{"formula": "delta-molybdenum mononitride", "sg": "P63mc, #186", "case": "under uniaxial strain of -1% in the [0001] direction", "xc": "r²SCAN+D3(BJ)-ATM", "remark": "doubtful: the average over energy may be far from the value at the Fermi level itself, and can even change the other way", "density of states within about 0.4 eV of the Fermi level [states/eV per atom]": 0.356}
{"formula": "hexagonal copper(II) selenide", "case": "under uniaxial strain of -1% in the [0001] direction", "xc": "PBE+D4", "density of states within about 0.4 eV of the Fermi level [states/eV per atom]": 0.343}
{"formula": "HfZrSi2O8", "sg": "I-4m2", "case": "at 15 GPa", "xc": "PBEsol", "lattice constant a [Å]": 6.442, "lattice constant c [Å]": 5.876, "density [g/cm³]": 6.182, "mean distance to the nearest neighbour [Å]": 1.680, "shortest distance from Hf to its first shell of neighbours [Å]": 2.055, "longest distance from Hf to its first shell of neighbours [Å]": 2.220}
{"formula": "tetragonal Zr2BiLiO6", "sg": "P4/mmm, #123", "xc": "PBE", "formation energy [eV per atom]": -2.4}
{"formula": "Fe2InP", "sg": "P21", "case": "-2.4% biaxial strain in the (100) plane, other dimensions held", "xc": "PBEsol", "mean distance to the nearest neighbour [Å]": 2.257, "shortest distance from Fe to its first shell of neighbours [Å]": 2.150, "longest distance from Fe to its first shell of neighbours [Å]": 2.258}
{"formula": "hexagonal lanthanum chromite", "sg": "P63/mmc, #194", "xc": "SevenNet-0 (machine-learned potential)", "lowest optical phonon at the zone centre (negative if imaginary) [cm⁻¹]": 68.21}
{"formula": "KLaTi2O6", "sg": "Amm2", "case": "+3.6% shear strain between [001] and [100]", "xc": "PBE", "energy relative to the unstrained cell [meV/atom]": 4.298, "shear stress [GPa]": 3.171}
{"formula": "Zr2TiS3Se3", "case": "sheet", "xc": "PBEsol", "electron affinity [eV]": 5.4}
{"formula": "hexagonal YbC6", "sg": "P63/mmc, #194", "xc": "PBEsol", "remark": "doubtful", "formation energy [eV per atom]": -0.1}
{"formula": "3C-gallium phosphide", "xc": "GFN1-xTB (tight binding)", "volume [Å³ per atom]": 23, "experiment": "volume = 20.24 Å³/atom (diffraction)"}
{"formula": "tetragonal Ti2CaSr2O7", "sg": "I4mm, #107", "case": "(100) in-plane biaxial strain of +1.5%", "xc": "PET-MAD-S 1.6 (machine-learned potential)", "volume [Å³ per atom]": 13}
{"formula": "hexagonal Hg2AsF", "sg": "P-6m2, #187", "case": "(0001) biaxial strain, ε_∥ = +1.5%, ε_⊥ = 0", "xc": "LAK", "density of states within about 0.2 eV of the Fermi level [states/eV per atom]": 0.273, "mean Fermi velocity [10⁵ m/s]": 6.087}
{"formula": "monoclinic BiInAu10", "sg": "C2, #5", "case": "(100) biaxial strain, ε_∥ = -1.5%, ε_⊥ = 0", "xc": "PBEsol", "mean distance to the nearest neighbour [Å]": 2.848, "shortest distance from In to its first shell of neighbours [Å]": 2.852, "longest distance from In to its first shell of neighbours [Å]": 2.958}
{"formula": "trigonal GeSi5C6", "sg": "P3m1, #156", "xc": "LDA", "computed smallest direct gap [eV]": 3.043}
{"formula": "monoclinic NiPt2CoSi4", "sg": "Pm, #6", "case": "under 3 GPa", "xc": "rev-vdW-DF2", "density of states within about 0.2 eV of the Fermi level [states/eV per atom]": 0.293}
{"formula": "rhombohedral In4P2NSb", "sg": "R3m, #160", "xc": "PET-OMat-S (machine-learned potential)", "volume [Å³ per atom]": 26}
{"formula": "trigonal ordered Mo0.5W0.5S0.5Se1.5", "sg": "P3m1, #156", "case": "under uniaxial strain of -3% in the [0001] direction", "xc": "GLLB-SC", "mean electron effective mass [electron masses]": 0.70}
{"formula": "MnSiN2", "sg": "Pna21", "case": "no spin", "xc": "PBEsol+U", "remark": "doubtful: it includes the strain energy of another functional's geometry", "energy relative to the ferromagnetic start [meV per Mn atom]": 3579}
{"formula": "trigonal LaCe2O3", "sg": "P-3m1, #164", "xc": "SevenNet-0 (machine-learned potential)", "remark": "without LO-TO splitting", "highest zone-center phonon frequency [cm⁻¹]": 350}
{"formula": "hexagonal zirconium nitride", "sg": "P63/mmc, #194", "case": "P63/mmc symmetry prior to optimization", "xc": "PBEsol", "volume [Å³ per atom]": 12, "experiment": "ZrN (Fm-3m): volume = 11.99 Å³/atom (diffraction)"}
{"formula": "fcc magnesium", "xc": "PBEsol", "lattice constant a [Å]": 4.491, "density [g/cm³]": 1.782, "mean distance to the nearest neighbour [Å]": 3.176, "experiment": "Mg (hex, P63/mmc): density = 1.74 g/cm³"}
{"formula": "orthorhombic ordered GeS0.5Se0.5", "sg": "Pmn21, #31", "xc": "LDA", "computed band gap [eV]": 0.9, "experiment": "GeS0.5Se0.5 (alloy, Pnma): band gap = 1.28 eV (optical absorption)"}
{"formula": "orthorhombic ordered W0.5Mo0.5", "sg": "Cmmm, #65", "xc": "SevenNet-l3i5 (machine-learned potential)", "energy relative to the Ama2 structure [meV/atom]": 2.62}
{"formula": "trigonal ordered Mg0.25Cd0.25Zn0.5O", "sg": "P3m1, #156", "case": "(0001) in-plane biaxial strain of +1.5%", "xc": "MACE-MPA-0 (machine-learned potential)", "volume [Å³ per atom]": 14}
{"formula": "orthorhombic Ni2MoTiSi2", "sg": "Pmc21, #26", "xc": "r2SCAN", "computed band gap [eV]": 0.0}
{"formula": "triclinic H2SeO3", "sg": "P1, #1", "case": "under 4 GPa", "xc": "PBE0@PBE", "computed smallest direct gap [eV]": 7.080}
{"formula": "rhombohedral ordered LiTa0.5Nb0.5O3", "sg": "R-3, #148", "xc": "vdW-DF", "elastic Debye temperature [K]": 598.5}
{"formula": "monoclinic AlCdIr4B4", "sg": "C2/m, #12", "xc": "PET-MAD-S 1.6 (machine-learned potential)", "volume [Å³ per atom]": 12}
{"formula": "NiAs-type titanium monosulfide", "case": "under uniaxial strain of +0.8% in the [0001] direction", "xc": "PBEsol", "mean transverse strain [%]": -0.266}
{"formula": "wurtzite indium arsenide", "sg": "P63mc, #186", "xc": "PBEsol", "shear modulus (Hill average) [GPa]": 25.31, "Young's modulus (Hill average) [GPa]": 65.92, "elastic constant C11 [GPa]": 92.19, "elastic constant C12 [GPa]": 42.18, "elastic constant C13 [GPa]": 30.87, "elastic constant C33 [GPa]": 108.0, "experiment": "InAs (F-43m): shear modulus = 28 GPa, Young's modulus = 74 GPa"}
{"formula": "monoclinic Al2Co", "sg": "C2/c, #15", "case": "using the CoIn2 cell parameters", "xc": "RPBE", "computed band gap [eV]": 0.0}
{"formula": "fluorite-type cobalt disilicide", "xc": "SevenNet-l3i5 (machine-learned potential)", "volume [Å³ per atom]": 13, "experiment": "volume = 12.87 Å³/atom (diffraction)"}